Calculated properties

Compound, Space group, expt., Functional, Remark, Result
In, I4/mmm, "C44 6.51 GPa (single crystal, 300 K)", GGA-PBEsol, -, elastic tensor component C44 8.73 GPa
SnMg₂Se₄, I4̄2m, -, PET-OMat-S (machine-learned potential), -, elastic tensor component C44 19.21 GPa; Poisson's ratio from the Hill-averaged bulk and shear moduli 0.292; longitudinal acoustic velocity (polycrystalline average) 3.118 km s⁻¹; shear sound speed (polycrystalline) 1.690 km s⁻¹; θD from the mean sound velocity 181.3 K
Hf2Zr2CN3, P3m1, -, SevenNet-l3i5 (machine-learned potential), -, elastic tensor component C44 102.6 GPa; Poisson's ratio from the Hill-averaged bulk and shear moduli 0.287; longitudinal acoustic velocity (polycrystalline average) 6.410 km s⁻¹; shear sound speed (polycrystalline) 3.500 km s⁻¹; θD from the mean sound velocity 503.5 K
TaAu₃SeTe₃, R3m, -, MACE-MPA-0 (machine-learned potential), -, elastic tensor component C44 10.81 GPa; Poisson's ratio from the Hill-averaged bulk and shear moduli 0.305; longitudinal acoustic velocity (polycrystalline average) 2.194 km s⁻¹; shear sound speed (polycrystalline) 1.163 km s⁻¹; θD from the mean sound velocity 124.2 K
HgMgS₂, R3̄m, -, SG4, -, elastic tensor component C44 -1.12 GPa
LiSr2NS, P4/mmm, -, PBEsol+D3, -, elastic tensor component C44 28.55 GPa; Poisson's ratio from the Hill-averaged bulk and shear moduli 0.216; longitudinal acoustic velocity (polycrystalline average) 5.651 km s⁻¹; shear sound speed (polycrystalline) 3.400 km s⁻¹; θD from the mean sound velocity 413.4 K
LaNi2Si2, I4/mmm, -, PET-OMAD-S (machine-learned potential), -, elastic tensor component C44 82.02 GPa; Poisson's ratio from the Hill-averaged bulk and shear moduli 0.289; longitudinal acoustic velocity (polycrystalline average) 5.461 km s⁻¹; shear sound speed (polycrystalline) 2.976 km s⁻¹; θD from the mean sound velocity 393.5 K
anatase TiO₂, I4₁/amd, "TiO2 (P42/mnm): transverse speed of sound 5.14 km/s (Voigt-Reuss-Hill average of measured elastic constants); TiO2 (phase not stated): Poisson's ratio 0.28 (polycrystal, 298 K); TiO2 (rutile, P42/mnm): longitudinal speed of sound 9.21 km/s, Debye temperature 740 K (298 K, calorimetric, heat capacity)", PET-OMAD-S (machine-learned potential), -, elastic tensor component C44 38.84 GPa; Poisson's ratio from the Hill-averaged bulk and shear moduli 0.370; longitudinal acoustic velocity (polycrystalline average) 8.199 km s⁻¹; shear sound speed (polycrystalline) 3.726 km s⁻¹; θD from the mean sound velocity 557.4 K
NiAs-type RhBi, P63/mmc, -, PET-OMAD-S (machine-learned potential), -, elastic tensor component C44 66.85 GPa; Poisson's ratio from the Hill-averaged bulk and shear moduli 0.347; longitudinal acoustic velocity (polycrystalline average) 3.817 km s⁻¹; shear sound speed (polycrystalline) 1.848 km s⁻¹; θD from the mean sound velocity 225.7 K
Al₂InAsSb₂, P3m1, -, GGA-PBEsol, -, "elastic tensor component C44 24.00 GPa; Poisson's ratio from the Hill-averaged bulk and shear moduli 0.286; theoretical Vickers hardness (Hv, empirical model) 3.992 GPa; longitudinal acoustic velocity (polycrystalline average) 4.336 km s⁻¹; shear sound speed (polycrystalline) 2.373 km s⁻¹; θD from the mean sound velocity 257.3 K"
CuPdSrGe₂, I4̄m2, -, PET-OMAD-S (machine-learned potential), -, elastic tensor component C44 39.99 GPa; Poisson's ratio from the Hill-averaged bulk and shear moduli 0.302; longitudinal acoustic velocity (polycrystalline average) 4.246 km s⁻¹; shear sound speed (polycrystalline) 2.261 km s⁻¹; θD from the mean sound velocity 283.2 K
PdMn₂Sc₃, P4/mmm, -, SevenNet-0 (machine-learned potential), doubtful: it relaxed to a cell whose proportions differ from the given one's by over 8%, elastic tensor component C44 22.03 GPa; Poisson's ratio from the Hill-averaged bulk and shear moduli 0.379; longitudinal acoustic velocity (polycrystalline average) 4.442 km s⁻¹; shear sound speed (polycrystalline) 1.961 km s⁻¹; θD from the mean sound velocity 255.8 K
MgHg2ZnS4, I-42m, -, PET-OMAD-S (machine-learned potential), -, elastic tensor component C44 28.24 GPa; Poisson's ratio from the Hill-averaged bulk and shear moduli 0.359; longitudinal acoustic velocity (polycrystalline average) 3.951 km s⁻¹; shear sound speed (polycrystalline) 1.853 km s⁻¹; θD from the mean sound velocity 218.7 K
BiRb₃F₆, R3, -, GGA-PBEsol, -, elastic tensor component C44 10.36 GPa; Poisson's ratio from the Hill-averaged bulk and shear moduli 0.330; longitudinal acoustic velocity (polycrystalline average) 2.889 km s⁻¹; shear sound speed (polycrystalline) 1.455 km s⁻¹; θD from the mean sound velocity 173.1 K
Bi₄Ga₄CdS, R3m, -, MACE-MPA-0 (machine-learned potential), -, elastic tensor component C44 13.91 GPa; Poisson's ratio from the Hill-averaged bulk and shear moduli 0.334; longitudinal acoustic velocity (polycrystalline average) 3.124 km s⁻¹; shear sound speed (polycrystalline) 1.560 km s⁻¹; θD from the mean sound velocity 165.4 K
Ga₅PdSc, P4/mmm, -, PET-OMat-S (machine-learned potential), -, elastic tensor component C44 33.20 GPa; Poisson's ratio from the Hill-averaged bulk and shear moduli 0.319; longitudinal acoustic velocity (polycrystalline average) 4.310 km s⁻¹; shear sound speed (polycrystalline) 2.220 km s⁻¹; θD from the mean sound velocity 283.3 K
CuSiAsS, R3m, -, GGA-PBEsol, -, elastic tensor component C44 35.71 GPa; Poisson's ratio from the Hill-averaged bulk and shear moduli 0.291; longitudinal acoustic velocity (polycrystalline average) 5.705 km s⁻¹; shear sound speed (polycrystalline) 3.099 km s⁻¹; θD from the mean sound velocity 387.6 K
AlBa₃O₅, I4/mcm, -, MACE-MPA-0 (machine-learned potential), -, elastic tensor component C44 8.90 GPa; Poisson's ratio from the Hill-averaged bulk and shear moduli 0.385; longitudinal acoustic velocity (polycrystalline average) 4.077 km s⁻¹; shear sound speed (polycrystalline) 1.763 km s⁻¹; θD from the mean sound velocity 227.6 K
Ag₃Cs₃P₂, R3̄m, -, PET-OMat-S (machine-learned potential), -, elastic tensor component C44 4.79 GPa; Poisson's ratio from the Hill-averaged bulk and shear moduli 0.394; longitudinal acoustic velocity (polycrystalline average) 2.168 km s⁻¹; shear sound speed (polycrystalline) 0.906 km s⁻¹; θD from the mean sound velocity 94.64 K
Al₂GaAsSb₂, P3m1, -, GGA-PBEsol, -, "elastic tensor component C44 24.87 GPa; Poisson's ratio from the Hill-averaged bulk and shear moduli 0.274; theoretical Vickers hardness (Hv, empirical model) 4.572 GPa; longitudinal acoustic velocity (polycrystalline average) 4.622 km s⁻¹; shear sound speed (polycrystalline) 2.579 km s⁻¹; θD from the mean sound velocity 285.4 K"
HgNaCsTe₂, I4̄m2, -, PET-OMat-S (machine-learned potential), -, elastic tensor component C44 6.29 GPa; Poisson's ratio from the Hill-averaged bulk and shear moduli 0.271; longitudinal acoustic velocity (polycrystalline average) 2.159 km s⁻¹; shear sound speed (polycrystalline) 1.211 km s⁻¹; θD from the mean sound velocity 119.5 K
GaScLi₂Se₄, I4̄, -, MACE-MPA-0 (machine-learned potential), -, elastic tensor component C44 18.31 GPa; Poisson's ratio from the Hill-averaged bulk and shear moduli 0.306; longitudinal acoustic velocity (polycrystalline average) 3.585 km s⁻¹; shear sound speed (polycrystalline) 1.894 km s⁻¹; θD from the mean sound velocity 213.5 K
CoAl2, Fm-3m, -, GGA-PBEsol, -, elastic tensor component C44 49.09 GPa; Poisson's ratio from the Hill-averaged bulk and shear moduli 0.315; longitudinal acoustic velocity (polycrystalline average) 6.775 km s⁻¹; shear sound speed (polycrystalline) 3.521 km s⁻¹; θD from the mean sound velocity 479.2 K
Rh₄Ti, I4/mmm, -, MACE-MPA-0 (machine-learned potential), -, elastic tensor component C44 92.07 GPa; Poisson's ratio from the Hill-averaged bulk and shear moduli 0.334; longitudinal acoustic velocity (polycrystalline average) 5.511 km s⁻¹; shear sound speed (polycrystalline) 2.754 km s⁻¹; θD from the mean sound velocity 378.4 K
Ni₂NbSi₂, I4/mmm, -, PET-OMAD-S (machine-learned potential), -, elastic tensor component C44 78.38 GPa; Poisson's ratio from the Hill-averaged bulk and shear moduli 0.352; longitudinal acoustic velocity (polycrystalline average) 6.255 km s⁻¹; shear sound speed (polycrystalline) 2.988 km s⁻¹; θD from the mean sound velocity 428.9 K
Mg2Sn4Se5Te, P3m1, -, MACE-MPA-0 (machine-learned potential), -, elastic tensor component C44 28.12 GPa; Poisson's ratio from the Hill-averaged bulk and shear moduli 0.310; longitudinal acoustic velocity (polycrystalline average) 3.645 km s⁻¹; shear sound speed (polycrystalline) 1.912 km s⁻¹; θD from the mean sound velocity 213.2 K
LiRb₂Cs₃Sb₂, R3̄m, -, SevenNet-0+D3(BJ) (machine-learned potential), -, elastic tensor component C44 3.37 GPa; Poisson's ratio from the Hill-averaged bulk and shear moduli 0.287; longitudinal acoustic velocity (polycrystalline average) 2.016 km s⁻¹; shear sound speed (polycrystalline) 1.103 km s⁻¹; θD from the mean sound velocity 103.5 K
WAs₂, P6̄m2, -, HSE, -, elastic tensor component C44 66.97 GPa; Poisson's ratio from the Hill-averaged bulk and shear moduli 0.277; longitudinal acoustic velocity (polycrystalline average) 4.705 km s⁻¹; shear sound speed (polycrystalline) 2.612 km s⁻¹; θD from the mean sound velocity 325.7 K
BiInSe2, R-3m, -, PET-OMAD-S (machine-learned potential), -, elastic tensor component C44 29.05 GPa; Poisson's ratio from the Hill-averaged bulk and shear moduli 0.333; longitudinal acoustic velocity (polycrystalline average) 2.926 km s⁻¹; shear sound speed (polycrystalline) 1.463 km s⁻¹; θD from the mean sound velocity 162.1 K
Zn₂Hg₂CdS₅, I4̄m2, -, Stillinger-Weber (force field), -, elastic tensor component C44 22.61 GPa; Poisson's ratio from the Hill-averaged bulk and shear moduli 0.346; longitudinal acoustic velocity (polycrystalline average) 4.261 km s⁻¹; shear sound speed (polycrystalline) 2.066 km s⁻¹; θD from the mean sound velocity 243.8 K
GaIn₃S₃Se₃, R3, -, SevenNet-l3i5 (machine-learned potential), -, elastic tensor component C44 5.96 GPa; Poisson's ratio from the Hill-averaged bulk and shear moduli 0.417; longitudinal acoustic velocity (polycrystalline average) 3.842 km s⁻¹; shear sound speed (polycrystalline) 1.450 km s⁻¹; θD from the mean sound velocity 170.1 K
PdLaSi, P6₃/mmc, -, PET-MAD-S 1.6 (machine-learned potential), -, elastic tensor component C44 28.07 GPa; Poisson's ratio from the Hill-averaged bulk and shear moduli 0.358; longitudinal acoustic velocity (polycrystalline average) 4.136 km s⁻¹; shear sound speed (polycrystalline) 1.942 km s⁻¹; θD from the mean sound velocity 231.1 K